Calculated properties

Crystal	Symmetry	Theory	Remark	Result	expt.
MgZnO2	R-3m	DFT-PBEsol	-	a 3.006 Å; lattice constant c 14.61 Å; mass density 5.303 g/cm³; average nearest-neighbor distance 2.111 Å; minimum distance between any two atoms 2.102 Å	-
β-ZnP2	P21/c	DFT-PBE	-	a 8.878 Å; unit cell dimension b 7.329 Å; lattice constant c 7.612 Å; angle β between the conventional lattice vectors a and c 102.4 deg	a = 8.863, b = 7.288, c = 7.56 Å (on the paper's own axes)
WSnS4	Imma	DFT-r2SCAN	-	a 6.772 Å; unit cell dimension b 7.609 Å; lattice constant c 10.66 Å; mass density 5.208 g/cm³; average nearest-neighbor distance 2.436 Å; mean interatomic distance between tin and its 6 nearest neighbouring atoms 2.633 Å	-
hexagonal Mn3Ga	P63/mmc	DFT-PBE	not the ground state	a 5.144 Å; lattice constant c 4.173 Å; mass density 8.144 g/cm³; average nearest-neighbor distance 2.483 Å; minimum distance between any two atoms 2.454 Å	a = 5.391, c = 4.348 Å; Mn3Ga (tetragonal, I4/mmm): density 7184 kg/m³ (300 K, from X-ray cell)